DFT results

When In₂Ni₄Ir₂BC (I4/mmm, no. 139) is calculated with PBEsol, the cell volume per atom is 12 A^3/atom.

When A15 Mo₃Si is calculated with optB86b-vdW, the cell volume per atom is 15 A^3/atom. When Mo3Si (Pm-3n) is measured, the volume is 14.61 Å³/atom (diffraction).

We ran HSE06 on Ni₄Cr (I4/m, no. 87) and found that its cell volume per atom is 10 A^3/atom.

When MgCa₂PAs (Cmc2₁, no. 36) (biaxial ε∥ = +1.6%, (010) plane) is calculated with PBEsol, the cell volume per atom is 24 A^3/atom.

We ran PET-OMat-S (machine-learned potential) on SnCoFe₄ (P4/mmm, no. 123) and found that its cell volume per atom is 13 A^3/atom.

When Sc₆O (P3̄1m, no. 162) (external pressure of 2 GPa) is calculated with MACE-MPA-0 (machine-learned potential), the cell volume per atom is 20 A^3/atom.

When Au₇Pd (Fm3̄m, no. 225) is calculated with HSE06, the cell volume per atom is 17 A^3/atom.

When TiCu2Al (F-43m) is calculated with LAK, the cell volume per atom is 14 A^3/atom. Experiment gives TiCu2Al (Fm-3m) a volume of 13.66 Å³/atom (diffraction).

We ran r2SCAN on TiAgCo4 (F-43m) (remark: doubtful) and found that its cell volume per atom is 13 A^3/atom.

We ran SevenNet-0 (machine-learned potential) on CaSiSeO6 (P312) and found that its cell volume per atom is 11 A^3/atom.

We ran HSE06 on PdNi2Ga (P4/mmm) (-0.8% biaxial strain in the (110) plane) (remark: doubtful: it relaxed to a cell whose proportions differ from the given one's by over 8%) and found that its cell volume per atom is 13 A^3/atom.

We ran r2SCAN on TaMoN2 (P-6) and found that its cell volume per atom is 11 A^3/atom.

When Sc₄PAsBi₂ (P2/m, no. 10) (external pressure of 1.5 GPa) is calculated with LDA, the cell volume per atom is 21 A^3/atom.

We ran r2SCAN on SmSb₂O₄Br (P4/mmm, no. 123) and found that its cell volume per atom is 17 A^3/atom.

We ran PBEsol on HfSiC2 (P63mc) (at 5 GPa) and found that its cell volume per atom is 13 A^3/atom.

We ran r2SCAN on Tl₂Na₃Br₅ (C2/m, no. 12) and found that its cell volume per atom is 31 A^3/atom.

We ran vdW-DF-C09 on GaRh₂Zr (I4/mmm, no. 139) and found that its cell volume per atom is 15 A^3/atom.

When Cd₂ZnRh₆Ba₃ (C2/m, no. 12) is calculated with PBEsol (remark: doubtful: it relaxed to a cell whose proportions differ from the given one's by over 8%), the cell volume per atom is 24 A^3/atom.

When MoTi₂C (C2/m, no. 12) is calculated with HSE06, the cell volume per atom is 13 A^3/atom.

When AlMgSr₂ (R3m, no. 160) is calculated with PBEsol, the cell volume per atom is 37 A^3/atom.

When Ni₂PtSi₄ (R3̄m, no. 166) (external pressure of 3 GPa) is calculated with HSE06, the cell volume per atom is 13 A^3/atom.

We ran r2SCAN+D3(BJ)+SOC on Sn₂InPtBa (Imm2, no. 44) (biaxial ε∥ = +1.6%, (001) plane) and found that its cell volume per atom is 27 A^3/atom.

When Ba3MgO (Pm-3m) (+2% biaxial strain in the (001) plane) is calculated with HSE06, the cell volume per atom is 35 A^3/atom.

We ran PBEsol on CdZnSSe (Cm, no. 8) (biaxial ε∥ = -1%, (001) plane) and found that its cell volume per atom is 23 A^3/atom.

We ran SG4 on CuNiTa (P6̄m2, no. 187) and found that its cell volume per atom is 13 A^3/atom.

When TaPt (P4/mmm) is calculated with EAM (force field) (remark: doubtful: it relaxed to a cell whose proportions differ from the given one's by over 8%), the cell volume per atom is 17 A^3/atom.

We ran PBEsol on scheelite HfGeO₄ (uniaxial strain ε = +2.4% along [100]) and found that its cell volume per atom is 10 A^3/atom. As measured, unstrained HfGeO4 (I41/a) has a volume of 10.34 Å³/atom (diffraction).

We ran HSE06 on Mg₂BaSe₂S (Imm2, no. 44) and found that its cell volume per atom is 25 A^3/atom.

We ran r2SCAN+D3(BJ)-ATM on rhombohedral NbKO₃ (R3m, no. 160) and found that its cell volume per atom is 13 A^3/atom. As measured, NbKO3 (P4mm) has a volume of 12.98 Å³/atom (diffraction).

When ZnPb4S2Te3 (R3m) is calculated with PET-OMat-S (machine-learned potential), the cell volume per atom is 38 A^3/atom.

We ran r2SCAN on TiMoRu2 (Cmcm) and found that its cell volume per atom is 15 A^3/atom.

We ran LDA on HfGe (Fm3̄m, no. 225) and found that its cell volume per atom is 19 A^3/atom.